- S in Cmme: PET-OMAD-S+D3(BJ) (machine-learned potential) V/N 21 A^3/atom; vs lab value: S (Fddd): volume = 25.76 Å³/atom (298 K, diffraction)